Calculations on a two-dimensional structure of Al6Se5S (+0.5% in-plane biaxial strain) with LAK yield an ionization energy of 6.26 eV.
Calculations on Ti7PdSi8 (Pm, No. 6) with MACE-MPA-0 (machine-learned potential) yield a formation energy of -0.68 eV/atom.
With PET-OMat-S+D3(BJ) (machine-learned potential), we obtain for YSc3InN5 (Cm, No. 8) a polycrystalline shear modulus in the Voigt-Reuss-Hill approximation of 121.4 GPa, a Young's modulus (Voigt–Reuss–Hill average) of 298.4 GPa, a νH of 0.229, a polycrystalline longitudinal elastic wave velocity vl of 7.872 km/s, a transverse sound velocity vt of the polycrystalline aggregate of 4.665 km/s and a Debye temperature from elastic constants of 668.8 K.
Calculations on rocksalt cadmium oxide with PBE+U yield a C44 of 60.97 GPa, a νH of 0.320, a polycrystalline longitudinal elastic wave velocity vl of 5.259 km/s, a transverse sound velocity vt of the polycrystalline aggregate of 2.708 km/s and a Debye temperature from elastic constants of 378.0 K. As measured, CdO (Fm-3m) has a Debye temperature of 255 K (NaCl structure, diffraction, neutral-atom scattering factors, X-ray Debye-Waller factors).
Calculations on MoSeTe (P-6m2, No. 187) (ε_biax = +2.4% in the (0001) plane, all other strains zero) with rev-vdW-DF2 yield a calculated band gap of 0.29 eV.
With optB86b-vdW, we obtain for Ga3N2P (P3m1, No. 156) a density of states within about 0.4 eV of the Fermi energy of 0.053 states/eV per atom.
With MACE-MPA-0+D3(BJ) (machine-learned potential), we obtain for Cd8S4Se3Te (Pm) a formation energy of -0.58 eV/atom.
With PBE, we obtain for K2MgSnO4 (F-43m, No. 216) a cell length a of 8.886 Å, a theoretical density of 2.700 g/cm^3 and a mean NN distance of 2.355 Å.
Calculations on Ti4CN3 (C2/m, No. 12) ((001) biaxial strain, ε = +0.75%) with PBEsol yield a cell volume per atom of 9.6 Å^3/atom.
Calculations on a two-dimensional structure of MgO (magnesium oxide) with PBEsol yield a calculated band gap of 3.60 eV.
Calculations on HfZr3Ti2N6 (Amm2, No. 38) ((001) biaxial strain, ε = +1.5%) with MACE-MPA-0 (machine-learned potential) yield a cell volume per atom of 11.7 Å^3/atom.
With GW (G0W0@PBE), we obtain for zinc-blende AlP (F-43m) a calculated band gap of 2.31 eV. As measured, AlP (F-43m) has a band gap of 2.45 eV (300 K, indirect).
Calculations on Sr2ZrSnO6 (P4/mmm, No. 123) with MACE-MPA-0 (machine-learned potential) yield a cell volume per atom of 14.3 Å^3/atom.
Calculations on SnGe (F-43m) with LDA yield a cell volume per atom of 27.2 Å^3/atom.
Calculations on ordered Hg0.5Zn0.5S (Cm, No. 8) (under uniaxial strain of +1.5% in the [010] direction) with SCAN yield a hole eff. mass (directional harmonic avg.) of 0.297 mₑ.
With PBE, we obtain for zincblende Si0.5Ge0.5 (F-43m, No. 216) ((001) biaxial strain, ε = -0.5%) (remark: without LO-TO splitting) a highest optical phonon frequency at Γ of 400 cm^-1. Experiment gives Si0.5Ge0.5 (diamond-type random alloy, Fd-3m) a highest zone-centre phonon of 490 cm⁻¹ (film, 300 K, Raman scattering).
Calculations on Ag2HgBi (F-43m, No. 216) with revPBE yield a cell volume per atom of 23.9 Å^3/atom.
Calculations on GdNi8P5 (Pmmn) with PBE+U yield a net spin moment of 0.51 Bohr magnetons per atom.
Calculations on Al2AsBi (R3m, No. 160) (same cell size and shape as Al2AsSb) with PBE yield a mean NN distance of 2.526 Å and a mean Bi-site bond distance (CN = 4) of 2.670 Å.
With LDA, we obtain for GeSiS2Se2 (C2) (C2 order with 67% unlike pairs) a cell length a of 7.760 Å, a b of 9.146 Å, a c of 5.420 Å, a theoretical density of 3.873 g/cm^3 and a mean NN distance of 2.195 Å.
Calculations on Ti3Pt3Ge2Si (P3m1, No. 156) ((0001) biaxial strain, ε = +0.5%) with PBE yield a calculated Eg (direct) of 1.317 eV.
Calculations on a sheet of ZrTe2 with PBEsol yield a lowest optical phonon frequency at Γ (imaginary shown as negative) of 97.18 cm^-1.
With PBE+D3(BJ), we obtain for ordered GeS0.2Se1.8 (P3m1, No. 156) a theoretical density of 5.569 g/cm^3, a mean NN distance of 2.555 Å, a cell length a of 3.578 Å, a c of 29.74 Å and a mean Ge-site bond distance (CN = 6) of 2.558 Å.
Calculations on HfCrNbN3 (I4mm, No. 107) with PET-OMat-S (machine-learned potential) yield a C11 of 403.8 GPa, a C12 of 185.7 GPa, a C13 of 139.2 GPa, a C33 of 374.2 GPa and a C44 of -339.8 GPa.